Calculated properties

- CaZrN2 (#166), in the SrZrN2 lattice: GW (G0W0@HSE06) theoretical direct band gap 2.316 eV
- Ba2Bi2O7 (#12), (010)-plane biaxial strain: -2.4%: r2SCAN+rVV10 theoretical direct band gap 1.712 eV
- Sr2TaNO3 (#71), 4 GPa: PBEsol theoretical direct band gap 0.515 eV
- RbCuWO4 (I-4), +3% biaxial strain in the (001) plane, other dimensions held: DD-r2SCANH theoretical direct band gap 4.792 eV
- NbS2H (#160): HSE06+D3(BJ) theoretical direct band gap 2.615 eV, harmonic mean of the directional hole effective masses 1.055 m_0
- SnSe (#87), 1 GPa: HSE06 theoretical direct band gap 1.657 eV [experiment: SnSe (orthorhombic, Pnma) at ambient pressure: smallest direct gap = 1.2 eV (300 K)]
- C9H5N (#2), (001)-plane biaxial strain: -0.75%: HSE06+D3(BJ) theoretical direct band gap 3.929 eV
- PF3 (#40): TASK theoretical direct band gap 7.492 eV
- BeZnSeTe (#25), (010)-plane biaxial strain: -3%: evGW@r2SCAN theoretical direct band gap 2.434 eV
- InGaAl4Bi2Sb4 (#8): revM11 theoretical direct band gap 4.430 eV
- MgTiO3 (#63), in the MgSiO3 lattice: HSE06 theoretical direct band gap 3.348 eV [experiment: unstrained MgTiO3 (geikielite, R-3): band gap = 3.7 eV]
- K4WO5 (#79): HSE06 theoretical direct band gap 4.781 eV
- PbTa2O2F8 (P-1): DSH theoretical direct band gap 8.155 eV
- ScY2GaN4 (Cmmm): HSE06 theoretical direct band gap 1.679 eV, harmonic mean of the directional hole effective masses 0.379 m_0
- Na2H11PO8 (#31), ε_[100] = -1.5%, uniaxial: r2SCAN+D3(BJ)-ATM theoretical direct band gap 6.088 eV
- YTaN2O (#14): PBEsol theoretical direct band gap 1.806 eV [experiment: YTaN2O (alloy, Pnma): band gap = 2.1 eV (diffuse reflectance)]